Simulation summary

Q: What does SCAN+rVV10 give for Ag2Ba2Bi2S5Se in Pm?
A: The theoretical bandgap is 1.26 eV.

Task: estimate the DFT-HSE06 result for RbCaH2F in P4/mmm.
Answer: theoretical bandgap 4.25 eV

Task: estimate the AM05 result for BaMgMoO6Sr in F-43m (at 20 GPa).
Answer: theoretical bandgap 2.25 eV

Task: estimate the DFT-PBEsol result for CdF6Sn in Fm-3m (on the lattice of CaSnF6).
Answer: theoretical bandgap 3.63 eV

Q: What does r2SCANh give for 1T-hafnium disulfide (+1.5% uniaxial strain along [11-20])?
A: The theoretical bandgap is 1.91 eV.
As measured, unstrained HfS2 (P-3m1) has a band gap of 2.0 eV (indirect).

Task: estimate the HISS result for GaMn in Cmcm.
Answer: theoretical bandgap 0.00 eV

Task: estimate the DFT-HSE06 result for Ga2PdRh3 in P-3m1.
Answer: theoretical bandgap 0.00 eV

Task: estimate the DFT-r2SCAN result for lanthanum fluorosulfide in R-3m.
Answer: theoretical bandgap 3.28 eV
Experimentally, LaSF (tetragonal, PbFCl type, P4/nmm) has an optical gap of 3.0 eV (diffuse reflectance).

Task: estimate the DFT (LDA) result for Cs2F5K2Rb in C2/m.
Answer: theoretical bandgap 5.34 eV

Q: What does DFT-HSE06 give for Sc3AlN4 in Pm-3m (-0.75% uniaxial strain along [001])?
A: The theoretical bandgap is 1.42 eV.

Task: estimate the DFT-HSE06 result for Al4C4Si in P6_3mc (+0.75% uniaxial strain along [11-20]).
Answer: theoretical bandgap 1.89 eV
In the lab, unstrained Al4C4Si (hexagonal wurtzite-type Al4C4Si, P63mc) shows a band gap of 2.5 eV (phase modulated spectroscopic ellipsometry).

Task: estimate the DD-r2SCANH result for O11Sc2Si3Sn in P1.
Answer: theoretical bandgap 7.27 eV

Q: What does HISS give for gallium arsenate in Cmmm?
A: The theoretical bandgap is 4.43 eV.

Q: What does HSEsol give for In6WO12 in R-3?
A: The theoretical bandgap is 3.83 eV.

Q: What does DFT-HSE06 give for AuInNi in Imma (+2% uniaxial strain along [010])?
A: The theoretical bandgap is 0.00 eV.

Task: estimate the DFT-r2SCAN result for wurtzite boron phosphide.
Answer: theoretical bandgap 1.19 eV
Measurements on BP (F-43m) find a band gap of 2.0 eV (298 K).

Q: What does HISS give for A15 PtTa3?
A: The theoretical bandgap is 0.00 eV.
Experiment gives PtTa3 (Pm-3n) a band gap of 0 eV (A15, a metal, no gap).

Q: What does optB86b-vdW give for InMgPdSn in P3m1?
A: The theoretical bandgap is 0.00 eV.

Task: estimate the WC result for CdCl3 in C2.
Answer: theoretical bandgap 2.74 eV

Task: estimate the AM05 result for Ta3AlC2 in P63/mmc (+0.5% uniaxial strain along [1-100]).
Answer: theoretical bandgap 0.00 eV

Task: estimate the evGW0@r2SCAN result for Ba4O5Pb in I4 (+3% biaxial strain in the (001) plane, other dimensions held).
Answer: theoretical bandgap 3.72 eV

Q: What does DFT-HSE06 give for AlAsBiP in P-4m2 (on the lattice of TlAlPAs)?
A: The theoretical bandgap is 0.00 eV.

Task: estimate the r2SCANh result for Sr2MoWO8 in I-4.
Answer: theoretical bandgap 5.17 eV

Q: What does DD-RSH-CAM give for Cs5K3S2Se2 in Cm (+2.4% uniaxial strain along [100], other dimensions held)?
A: The theoretical bandgap is 3.94 eV.

Task: estimate the GW (G0W0 from r2SCAN) result for HgSe2Zn in Pmn2_1.
Answer: theoretical bandgap 0.67 eV

Task: estimate the HSE03 result for AgTi4Zn in P4/mmm.
Answer: theoretical bandgap 0.00 eV

Task: estimate the evGW@r2SCAN result for beta-cristobalite silica in I-42d (+3% biaxial strain in the (110) plane).
Answer: theoretical bandgap 9.86 eV
In experiments on unstrained SiO2 (phase not stated), the band gap is 9.0 eV (300 K).

Task: estimate the B3LYP result for molybdenum dinitride in P6_3/mmc.
Answer: theoretical bandgap 2.02 eV

Task: estimate the optPBE-vdW result for HfO7Si2Sn in C2.
Answer: theoretical bandgap 3.18 eV

Q: What does DD-RSH-CAM give for chalcopyrite zinc silicon arsenide (at 2 GPa)?
A: The theoretical bandgap is 1.74 eV.
In the lab, ZnSiAs2 (I-42d) at ambient pressure shows a band gap of 1.7 eV.

Q: What does r2SCAN+SOC give for CoFeNi2 in P4/mmm (+2% biaxial strain in the (001) plane)?
A: The theoretical bandgap is 0.00 eV.

Q: What does BLYP give for AlTi7 in P4/mmm?
A: The theoretical bandgap is 0.00 eV.